Calculated properties

compound	symmetry	case	functional	remark	result	experiment
CuScTi4	P4/mmm, no. 123	-	HSE06	-	theoretical band gap 0.0 eV	-
NaS2Sc	R-3m, no. 166	-	HSE06	-	theoretical band gap 2.3 eV	-
MoRh2	Cmcm	-	optB88-vdW	-	formation energy -0.2 eV/atom	-
Ba2O6SnTa	Fm-3m, no. 225	-	PBEsol	-	Poisson's ratio (Hill average) 0.300; longitudinal speed of sound in a polycrystal 5.499 km/s; transverse speed of sound in a polycrystal 2.941 km/s; elastic Debye temperature 398.3 K	-
I2MgZn	P6_3/mmc, no. 194	same cell size and shape as MgHgI2	PBEsol	-	mean electronic relative permittivity 4.095; long-wavelength refractive index (mean over directions) 2.024; birefringence (extraordinary less ordinary index) -0.208	-
rock-salt GaP	Fm-3m, no. 225	-	HISS	-	volume 16 Å³/atom	GaP (F-43m): volume 20.24 Å³/atom (diffraction)
Cl6CsSb	R-3, no. 148	-	r2SCAN+D3(BJ)-ATM	-	lowest optical phonon at the zone centre (negative if imaginary) 46.74 cm⁻¹; mean electronic relative permittivity 2.989; long-wavelength refractive index (mean over directions) 1.729; birefringence (extraordinary less ordinary index) 0.023	-
CsKLi2S2	P4mm, no. 99	same cell size and shape as CsKLi2Se2	r²SCAN	-	mean distance to the nearest neighbour 2.846 Å; mean distance from the S site to its 4 nearest neighbours 2.608 Å	-
FeMn2Si	F-43m, no. 216	same cell size and shape as Mn2FeGe	rMGGAC	doubtful	density of states within about 0.2 eV of the Fermi level 0.279 states/eV per atom; mean Fermi velocity 3.324 10⁵ m/s; spin polarisation near the Fermi level 18.42 %; largest spin moment on one atom 3.627 μB	-
Zn3Sn2Te5	C2/m	-	PET-OMAD-S (machine-learned potential)	-	formation energy -0.2 eV/atom	-
Ba2Ta2O7	C2/m	-	PET-OMAD-S (machine-learned potential)	-	lowest optical phonon at the zone centre (negative if imaginary) 64.60 cm⁻¹	-
CuGeAsTe	R3m	-	TM	-	density of states within about 0.2 eV of the Fermi level 0.275 states/eV per atom; mean Fermi velocity 4.507 10⁵ m/s	-
Co2In3Ni	P4/mmm, no. 123	-	HISS	-	magnetic moment 0.6 μB/atom	-
CF2N2Sr2	P-3m1, no. 164	ε_[1-100] = -1%, uniaxial	HSE06	-	lattice constant a 4.016 Å; lattice constant c 8.384 Å; density 3.568 g/cm³; mean distance to the nearest neighbour 1.947 Å; shortest distance from Sr to its first shell of neighbours 2.488 Å; longest distance from Sr to its first shell of neighbours 2.647 Å	-
GaInN5Sc3	Imm2, no. 44	-	PBEsol	-	elastic Debye temperature 664.7 K	-
Lu2InSn3O6	C2/m	-1% biaxial strain in the (010) plane	SevenNet-l3i5 (machine-learned potential)	-	energy relative to the unstrained cell 2.331 meV/atom; mean in-plane stress, positive in tension -2.350 GPa	-
Se3SnTeZr	P3m1, no. 156	-	vdW-DF3-opt2	-	density of states within about 0.2 eV of the Fermi level 0.147 states/eV per atom	-
tausonite (O3SrTi)	-	under +3.38% shear between [110] and [001]	r²SCAN	-	energy relative to the unstrained cell 5.205 meV/atom; shear stress 4.134 GPa	-
Y2Co3RuP4	C222	-	PBEsol	-	density of states within about 0.4 eV of the Fermi level 0.561 states/eV per atom; spin polarisation near the Fermi level -3.31 %; shear modulus (Hill average) 107.4 GPa; Young's modulus (Hill average) 266.3 GPa; highest zone-centre vibration of the computed cell 434.9 cm⁻¹; largest spin moment on one atom 0.574 μB	-
RbMgAgTe2	I-4m2	+1% uniaxial strain along [001], other dimensions held	HSE06	-	theoretical band gap 2.3 eV	-
As2H2O6Ti	P-3, no. 147	-	r2SCAN+D3(BJ)	without LO-TO splitting	highest zone-center phonon 2301 cm-1	-
Al2GaB6	R-3m	-	PBEsol	-	volume 9 Å³/atom	-
CaBi2HfO6	R3	-	LDA	doubtful: it includes the strain energy of another functional's geometry	formation energy -2.5 eV/atom	-
NbNS	Immm	-	PET-MAD-S 1.6 (machine-learned potential)	-	volume 14 Å³/atom	-